First-principles data

| Compound | Symmetry | Case | Method | Remark | Result | experiment |
|---|---|---|---|---|---|---|
| ZnSnP$_{2}$ (zinc tin phosphide) | P-4m2 | +0.8% biaxial strain in the (001) plane | PET-MAD-S 1.6 (machine-learned potential) | - | volume 22.9 Å³ per atom | - |
| CHf₃MoN₃ | Pm3̄m, #221 | - | MACE-MPA-0 (machine-learned potential) | - | volume 11.5 Å³ per atom | - |
| Mg$_{3}$ZrTi$_{2}$N$_{6}$ | C2/m | - | HSE06 | - | theoretical band gap 1.54 eV | - |
| CdHgZn$_{2}$Te$_{4}$ | P-42m | - | PET-OMat-S+D3(BJ) (machine-learned potential) | without LO-TO splitting | highest zone-center phonon 173 cm⁻¹ | - |
| CsYTlInI$_{6}$ | R3 | - | PBEsol | - | formation energy -1.25 eV per atom | - |
| InGa$_{3}$As$_{2}$Sb$_{2}$ | R3m | - | PBEsol | - | lowest optical phonon at the zone centre (negative if imaginary) 29.12 cm⁻¹ | - |
| SrPdO$_{3}$ | C2/m | +2% biaxial strain in the (010) plane | HSE06 | - | theoretical band gap 3.03 eV | - |
| Ba2Pd2TeSe | C2/m | - | HSE06 | - | volume 27.4 Å³ per atom | - |
| defect chalcopyrite manganese gallium selenide | - | -3.6% biaxial strain in the (001) plane, other dimensions held | r2SCAN | without LO-TO splitting | highest zone-center phonon 268 cm⁻¹ | unstrained MnGa2Se4 (I-4): highest zone-centre phonon = 255.3 cm⁻¹ (single crystal, 295 K, polarised Raman) |
| BaAs2 | P21/m | - | MS0 | - | formation energy -0.88 eV per atom | - |
| KNaMgTe2 | I-4m2 | - | MS2 | - | formation energy -0.97 eV per atom | - |
| ZnGaAlSeTe3 | P1 | on the lattice of ZnInAlSeTe3 | SevenNet-l3i5 (machine-learned potential) | without LO-TO splitting | highest zone-center phonon 309 cm⁻¹ | - |
| Ba$_{4}$MgSe$_{5}$ | R-3m | - | PBEsol | - | bulk modulus 43 GPa | - |
| AuCuF$_{6}$ | R-3 | - | r2SCAN | - | lowest optical phonon at the zone centre (negative if imaginary) 78.79 cm⁻¹ | - |
| In2B5N4As3 | Cm | - | PBEsol | - | volume 12.6 Å³ per atom | - |
| K$_{4}$GaBr$_{5}$ | I4 | +2% biaxial strain in the (001) plane | PBEsol | without LO-TO splitting | highest zone-center phonon 129 cm⁻¹ | - |